Simulation summary

Compound	Symmetry	Case	Functional	Remark	Result	measured
Ta4BC	I422, tetragonal	-	LAK	-	density of states N(E) averaged over approximately E_F ± 0.2 eV 0.410 states/eV per atom	-
B2 CoAl	Pm-3m	+2% biaxial strain in the (001) plane	GGA-PBEsol	-	density of states N(E) averaged over approximately E_F ± 0.2 eV 0.464 states/eV per atom; avg. Fermi velocity v_F 2.739 10⁵ m/s; strain energy per atom 9.510 meV per atom; ⟨σ_∥⟩ (tension positive) 6.327 GPa	-
ZrSnSe3Te	-	nanosheet	GGA-PBEsol	-	density of states N(E) averaged over approximately E_F ± 0.2 eV 0.175 states/eV per atom	-
Mo-Cr-Pb compound MoCr2Pb6	C222, orthorhombic	-	GGA-PBEsol	not the ground state; doubtful	density of states N(E) averaged over approximately E_F ± 0.2 eV 0.653 states/eV per atom; spin polarization around the Fermi energy 18.19 %; maximum site-projected spin moment 3.519 μ_B	-
Ni3Fe	I4/mmm	+1.5% uniaxial strain along [110], other dimensions held	GGA-PBE	-	density of states N(E) averaged over approximately E_F ± 0.2 eV 1.028 states/eV per atom; avg. Fermi velocity v_F 2.355 10⁵ m/s; spin polarization around the Fermi energy -68.67 %; maximum site-projected spin moment 2.845 μ_B; strain energy per atom 2.381 meV per atom; uniaxial stress (tension positive) 4.774 GPa	unstrained Ni3Fe (Cu3Au type, Pm-3m): ordered moment 2.97 μB (for Fe, ordered, neutron diffraction)
Mn-Bi compound MnBi	P63/mmc, hexagonal	-1.2% biaxial strain parallel to (0001)	rVV10	-	density of states N(E) averaged over approximately E_F ± 0.2 eV 0.488 states/eV per atom; avg. Fermi velocity v_F 5.455 10⁵ m/s; spin polarization around the Fermi energy 2.44 %; maximum site-projected spin moment 3.437 μ_B; ⟨σ_∥⟩ (tension positive) -1.162 GPa	unstrained MnBi (P63/mmc): ordered moment 3.5 μB (single crystal, for Mn, 300 K, single-crystal neutron diffraction)
Mn-Co-Pt-Ni compound Mn4CoPtNi2	P4mm, tetragonal	-	GGA-PBE	-	density of states N(E) averaged over approximately E_F ± 0.2 eV 0.583 states/eV per atom; spin polarization around the Fermi energy -5.09 %; maximum site-projected spin moment 3.691 μ_B	-
FeNiBP	Pm	at 8 GPa	GGA-PBEsol	-	density of states N(E) averaged over approximately E_F ± 0.2 eV 0.548 states/eV per atom	-
SnSTe	P21/m, monoclinic	+2% biaxial strain parallel to (010)	PBE+D3(BJ)	-	density of states N(E) averaged over approximately E_F ± 0.2 eV 0.251 states/eV per atom; strain energy per atom 3.413 meV per atom; ⟨σ_∥⟩ (tension positive) 1.064 GPa	-
TaNbAsP	Imm2, orthorhombic	-2% biaxial strain parallel to (001)	GGA-PBE	-	density of states N(E) averaged over approximately E_F ± 0.2 eV 0.145 states/eV per atom; strain energy per atom 15.04 meV per atom; ⟨σ_∥⟩ (tension positive) -7.173 GPa	-
Ag-Cd compound Ag3Cd	Pnnm, orthorhombic	+1% biaxial strain parallel to (100)	PW91	-	density of states N(E) averaged over approximately E_F ± 0.2 eV 0.274 states/eV per atom	-
1T-TiSSe	-	-	optB88-vdW	-	density of states N(E) averaged over approximately E_F ± 0.2 eV 0.196 states/eV per atom; avg. Fermi velocity v_F 3.310 10⁵ m/s; VRH shear modulus G 24.97 GPa; VRH Young's modulus 61.67 GPa; elastic tensor component C11 125.3 GPa; elastic tensor component C12 29.33 GPa	-